[r2SCAN] cesium titanium(IV) chloride (Cs₂TiCl₆) (Fm-3m): isotropic Poisson ratio (VRH) = 0.276, isotropic aggregate V_P = 2.568 km s⁻¹, polycrystalline shear wave velocity = 1.430 km s⁻¹, θ_D from the mean sound velocity = 151.3 K
[r2SCAN] MoZn₃ (Pm-3m): isotropic Poisson ratio (VRH) = 0.259, isotropic aggregate V_P = 5.594 km s⁻¹, polycrystalline shear wave velocity = 3.188 km s⁻¹, θ_D from the mean sound velocity = 437.8 K
[PBE] trihafnium tetranitride (Hf₃N₄) (Fd-3m): isotropic Poisson ratio (VRH) = 0.312, isotropic aggregate V_P = 5.763 km s⁻¹, polycrystalline shear wave velocity = 3.012 km s⁻¹, θ_D from the mean sound velocity = 422.4 K
[r2SCAN] cubic scandium(III) nitride: isotropic Poisson ratio (VRH) = 0.187, isotropic aggregate V_P = 10.11 km s⁻¹, polycrystalline shear wave velocity = 6.276 km s⁻¹, θ_D from the mean sound velocity = 915.9 K [expt.: Debye temperature = 721 K]
[LDA] BaPbSO6 (F-43m): isotropic Poisson ratio (VRH) = 0.357, isotropic aggregate V_P = 5.228 km s⁻¹, polycrystalline shear wave velocity = 2.463 km s⁻¹, θ_D from the mean sound velocity = 335.7 K
[PBEsol] zincblende SiGe (F-43m): isotropic Poisson ratio (VRH) = 0.213, empirical-model Hv = 8.682 GPa, isotropic aggregate V_P = 6.330 km s⁻¹, polycrystalline shear wave velocity = 3.822 km s⁻¹, θ_D from the mean sound velocity = 454.2 K
[PBEsol] CsCl-type RhMg: isotropic Poisson ratio (VRH) = 0.287, isotropic aggregate V_P = 5.458 km s⁻¹, polycrystalline shear wave velocity = 2.982 km s⁻¹, θ_D from the mean sound velocity = 404.5 K
[PBEsol] NaLiTa₂O₆ (Fm-3m): isotropic Poisson ratio (VRH) = 0.272, isotropic aggregate V_P = 7.362 km s⁻¹, polycrystalline shear wave velocity = 4.123 km s⁻¹, θ_D from the mean sound velocity = 592.9 K
[PBE] Nb3AlN4 (Pm-3m): isotropic Poisson ratio (VRH) = 0.378
[PBEsol] ScNi2 (Fd-3m): isotropic Poisson ratio (VRH) = 0.305, isotropic aggregate V_P = 6.108 km s⁻¹, polycrystalline shear wave velocity = 3.235 km s⁻¹, θ_D from the mean sound velocity = 455.8 K
[PBEsol] elemental antimony (Sb) (Pm-3m): isotropic Poisson ratio (VRH) = 0.334 [expt.: Sb (R-3m): Poisson's ratio = 0.33 (293 K)]
[PBE] ZrVF₆ (Fm-3m): isotropic Poisson ratio (VRH) = 0.312
[LDA] Hf₄CoIr₃Sb₄ (P-43m): isotropic Poisson ratio (VRH) = 0.306, isotropic aggregate V_P = 4.748 km s⁻¹, polycrystalline shear wave velocity = 2.511 km s⁻¹, θ_D from the mean sound velocity = 310.8 K
[PBE] Hf₃TiN₄ (Pm-3m): isotropic Poisson ratio (VRH) = 0.245, isotropic aggregate V_P = 6.442 km s⁻¹, polycrystalline shear wave velocity = 3.743 km s⁻¹, θ_D from the mean sound velocity = 551.2 K
[PBEsol] Sr₂ZrPbO₆ (Fm-3m): isotropic Poisson ratio (VRH) = 0.290, isotropic aggregate V_P = 6.084 km s⁻¹, polycrystalline shear wave velocity = 3.308 km s⁻¹, θ_D from the mean sound velocity = 449.9 K
[WC] zinc telluride (ZnTe) (F-43m): isotropic Poisson ratio (VRH) = 0.294, isotropic aggregate V_P = 3.808 km s⁻¹, polycrystalline shear wave velocity = 2.056 km s⁻¹, θ_D from the mean sound velocity = 225.6 K [expt.: Poisson's ratio = 0.31, longitudinal speed of sound = 3.8 km/s (298 K), Debye temperature = 223 K]
[rSCAN] carbon (C) (Fd-3m): isotropic Poisson ratio (VRH) = 0.068, empirical-model Hv = 83.69 GPa, isotropic aggregate V_P = 18.35 km s⁻¹, polycrystalline shear wave velocity = 12.50 km s⁻¹, θ_D from the mean sound velocity = 2281 K [expt.: Poisson's ratio = 0.07 (diamond, indenter), Vickers hardness = 10000 kgf/mm² (diamond, CVD diamond), longitudinal speed of sound = 18000 m/s (diamond), transverse speed of sound = 12.8 km/s (diamond), Debye temperature = 2230 K (compiled low-temperature limit)]
[PBE] RbHgBr₃ (Pm-3m): isotropic Poisson ratio (VRH) = 0.347, isotropic aggregate V_P = 2.660 km s⁻¹, polycrystalline shear wave velocity = 1.289 km s⁻¹, θ_D from the mean sound velocity = 130.5 K
[LDA] Ca₃AsBr₃ (Pm-3m): isotropic Poisson ratio (VRH) = 0.233, isotropic aggregate V_P = 4.586 km s⁻¹, polycrystalline shear wave velocity = 2.707 km s⁻¹, θ_D from the mean sound velocity = 294.5 K
[PBEsol] LaPb₃ (Pm-3m): isotropic Poisson ratio (VRH) = 0.310, isotropic aggregate V_P = 2.833 km s⁻¹, polycrystalline shear wave velocity = 1.486 km s⁻¹, θ_D from the mean sound velocity = 161.0 K
[PBEsol] alpha-caesium lead triiodide: isotropic Poisson ratio (VRH) = 0.313, isotropic aggregate V_P = 2.368 km s⁻¹, polycrystalline shear wave velocity = 1.236 km s⁻¹, θ_D from the mean sound velocity = 112.5 K
[LDA] cubic niobium(III) nitride: isotropic Poisson ratio (VRH) = 0.318, isotropic aggregate V_P = 7.930 km s⁻¹, polycrystalline shear wave velocity = 4.095 km s⁻¹, θ_D from the mean sound velocity = 625.3 K [expt.: Poisson's ratio = 0.26 (sound velocity), Debye temperature = 363 K (calorimetric, heat capacity); NbN (hexagonal epsilon-NbN, P63/mmc): longitudinal speed of sound = 8.77 km/s (ceramic, 300 K, ultrasonic interferometry), transverse speed of sound = 4.91 km/s (ceramic, 300 K, ultrasonic interferometry)]
[PBEsol] LuIn₃ (Pm-3m): isotropic Poisson ratio (VRH) = 0.302, isotropic aggregate V_P = 3.305 km s⁻¹, polycrystalline shear wave velocity = 1.761 km s⁻¹, θ_D from the mean sound velocity = 205.7 K [expt.: Debye temperature = 151 K (single crystal, Grüneisen-Bloch fit to resistivity)]
[r²SCAN+D4] zincblende beryllium monoxide: isotropic Poisson ratio (VRH) = 0.201, isotropic aggregate V_P = 12.09 km s⁻¹, polycrystalline shear wave velocity = 7.393 km s⁻¹, θ_D from the mean sound velocity = 1282 K [expt.: BeO (P63mc): transverse speed of sound = 7280 m/s (porosity 0.006), Debye temperature = 1173 K; BeO (hexagonal, P63mc): Poisson's ratio = 0.26 (ceramic, 99.5% pure); BeO (wurtzite, P63mc): longitudinal speed of sound = 12.157 km/s (298 K, Hill average from single-crystal constants, ultrasonic pulse)]
[r2SCAN] rocksalt barium monosulfide: isotropic Poisson ratio (VRH) = 0.256, isotropic aggregate V_P = 4.319 km s⁻¹, polycrystalline shear wave velocity = 2.472 km s⁻¹, θ_D from the mean sound velocity = 254.5 K
[PBEsol] CrNbN₂ (Imma): isotropic Poisson ratio (VRH) = 0.301, isotropic aggregate V_P = 7.997 km s⁻¹, polycrystalline shear wave velocity = 4.266 km s⁻¹, θ_D from the mean sound velocity = 668.2 K
[PBEsol] La₃Mg (Pm-3m): isotropic Poisson ratio (VRH) = 0.247, isotropic aggregate V_P = 3.243 km s⁻¹, polycrystalline shear wave velocity = 1.879 km s⁻¹, θ_D from the mean sound velocity = 196.2 K
[LDA] vacancy-ordered double perovskite cesium chlorostannate (Fm-3m): isotropic Poisson ratio (VRH) = 0.282, isotropic aggregate V_P = 2.971 km s⁻¹, polycrystalline shear wave velocity = 1.637 km s⁻¹, θ_D from the mean sound velocity = 179.8 K
[PBE] cubic perovskite magnesium titanium trioxide: isotropic Poisson ratio (VRH) = 0.294, isotropic aggregate V_P = 9.137 km s⁻¹, polycrystalline shear wave velocity = 4.933 km s⁻¹, θ_D from the mean sound velocity = 730.8 K [expt.: MgTiO3 (R-3): Debye temperature = 687 K (from elastic constants, from the density and sound velocities measured by Liebermann); MgTiO3 (ilmenite structure, R-3): longitudinal speed of sound = 8.38 km/s (polycrystal), transverse speed of sound = 4.49 km/s (polycrystal)]
[PBEsol] rock-salt HfC (Fm-3m): isotropic Poisson ratio (VRH) = 0.196, isotropic aggregate V_P = 6.304 km s⁻¹, polycrystalline shear wave velocity = 3.875 km s⁻¹, θ_D from the mean sound velocity = 552.9 K [expt.: Poisson's ratio = 0.18 (cubic), Debye temperature = 549 K (calorimetric, per gram-atom of alloy, low-temperature heat capacity)]
[PBE] AlGa₃N₄ (Pm-3m): isotropic Poisson ratio (VRH) = 0.218, isotropic aggregate V_P = 8.117 km s⁻¹, polycrystalline shear wave velocity = 4.872 km s⁻¹, θ_D from the mean sound velocity = 759.3 K
[PBE] hafnium oxysulfide (HfOS) (P2₁3): isotropic Poisson ratio (VRH) = 0.316, isotropic aggregate V_P = 5.160 km s⁻¹, polycrystalline shear wave velocity = 2.676 km s⁻¹, θ_D from the mean sound velocity = 357.3 K